Calculated properties

Compound & Symmetry & System & experimental value & Method & Remark & Result \\
\hline
TiRu3RhAl3 & Amm2 & - & - & MACE-MPA-0 (machine-learned potential) & - & ΔH_f -0.84 eV atom⁻¹ \\
Y2H2O2SeS & Pm & - & - & GGA-PBEsol & - & calculated VBM–CBM gap 2.47 eV \\
ω-Mo & - & - & Mo (Im-3m): volume = 15.57 Å³/atom (diffraction) & MS2 & - & mean atomic volume 15.8 Å³/atom \\
ordered In0.4Al0.6As0.6P0.4 & Imm2 & at 4 gigapascals & - & r²SCAN & - & a 4.009 Å; b 4.009 Å; lattice constant c 28.39 Å; calculated density 4.349 g/cm³; nearest-neighbor distance averaged over all atoms 2.430 Å; shortest bond length from P to its first coordination sphere 2.377 Å \\
CuInSn & P42/mmc & - & - & GGA-PBEsol & - & ρ × λ (directional average) 9.984 10⁻¹⁶ Ω m²; resistivity–mean free path product in the basal plane 9.774 10⁻¹⁶ Ω m²; ρ_0λ along c 10.43 10⁻¹⁶ Ω m²; Poisson's ratio ν_H in the Hill approximation 0.335; polycrystalline longitudinal sound velocity 3.717 km/s; polycrystalline shear wave velocity 1.852 km/s \\
Ta5Rh & P4/mmm & +1% (001) biaxial strain & - & HSE06 & without LO-TO splitting & ω_max(Γ) 189 cm-1 \\
La2Ge2S & R-3m & - & - & PET-OMAD-S (machine-learned potential) & - & ΔH_f -1.30 eV atom⁻¹ \\
Hf2Sn3S10 & P-3m1 & strained +1.8% in shear between [11-20] and [0001] & - & rVV10 & - & calculated minimum direct band gap 1.468 eV \\
WGe5C6 & C222 & - & - & GFN1-xTB (tight binding) & - & N(E) within ~0.4 eV of E_F 0.364 states/eV per atom \\
Zr3TiN4O2 & Amm2 & - & - & r²SCAN & - & calculated density 4.035 g/cm³; nearest-neighbor distance averaged over all atoms 1.966 Å; a 5.585 Å; b 5.587 Å; lattice constant c 10.80 Å; average nearest-neighbor distance around Zr (CN = 5) 2.109 Å \\
Lu5TlWO12 & P1 & - & - & r2SCAN+D3(BJ) & doubtful: it includes the strain energy of another functional's geometry & ΔH_f -3.22 eV atom⁻¹ \\
Cd2SiS4 & I-42m & +3% uniaxial strain parallel to [100] & - & vdW-DF3-opt1 & - & energy relative to the unstrained structure 1.863 meV atom⁻¹; applied uniaxial stress (σ > 0 for tension) 0.851 GPa \\
HfV5 & P-3m1 & - & - & AM05 & - & N(E) within ~0.2 eV of E_F 1.556 states/eV per atom \\
Sc2Se3 & Pnma & - & Sc2Se3 (Fddd): band gap = 2.13 eV & PBE0 & - & calculated minimum direct band gap 1.576 eV \\
Mo3Ag & Immm & - & - & HSE06 & - & ΔH_f 0.55 eV atom⁻¹ \\
KCa2TaO5 & Immm & - & - & HSE06 & without LO-TO splitting & ω_max(Γ) 755 cm-1 \\
Hf3SSe4Te & P3m1 & - & - & HSE06+D3(BJ) & - & C33 58.75 GPa; C44 18.40 GPa; Poisson's ratio ν_H in the Hill approximation 0.201 \\
ZnHfO3 & R3c & -0.75% uniaxial strain parallel to [1-100] & - & HSE06 & - & calculated minimum direct band gap 5.393 eV \\
CoPdCu2N & P4/mmm & -3% (001) biaxial strain & - & AM05 & - & calculated VBM–CBM gap 0.00 eV \\
Ba4NaCuO6 & C2/m & - & - & rev-vdW-DF2 & doubtful & direction-averaged hole mass m_h (harmonic mean) 1.224 mₑ \\
ordered Ga0.5Al1.5NAs & Cmm2 & - & - & LDA & - & N(E) within ~0.2 eV of E_F 0.168 states/eV per atom \\
Pt2Pd & I4/mmm & - & - & GGA-PBEsol & - & phonon-limited basal-plane resistivity at room temperature 8.928 uOhm cm; phonon contribution to the c-axis resistivity at room temperature 9.029 uOhm cm; λ_ep 0.422; electron mean free path at room temperature 6.064 nm \\
TiNbVBi & I4/mmm & +1% biaxial strain in the (100) plane & - & PET-OMAD-S (machine-learned potential) & - & lowest q = 0 optical phonon frequency ν_opt (minus sign if imaginary) 57.76 cm-1 \\
ordered HgPbTe1.5Se0.5 & Fmm2 & - & - & HSE06 & - & calculated VBM–CBM gap 0.53 eV \\